Calculated properties

Task: estimate the DFT-r2SCAN result for PtSbP(110) surface (No. 198).
Answer: γ_surf 1.35 J/m²

Task: estimate the DFT-r2SCAN result for titanium platinum germanide (Ti6Pt7Ge7) (No. 146).
Answer: atomic volume 18.2 Å^3/atom

Q: What does DFT-r2SCAN give for the Li-Au-Zn-In compound LiAu14Zn10In3 (No. 1)?
A: The atomic volume is 16.8 Å^3/atom.

In the lab, BaZn2As2 (tetragonal ThCr2Si2-type (beta), I4/mmm) shows a band gap of 0.23 eV (ceramic, four-probe dc conductivity).
Task: estimate the DFT-HSE06 result for barium zinc arsenide (BaZn2As2) (No. 164).
Answer: computed minimum direct band gap 1.04 eV and computed energy gap including spin-orbit interaction 0.84 eV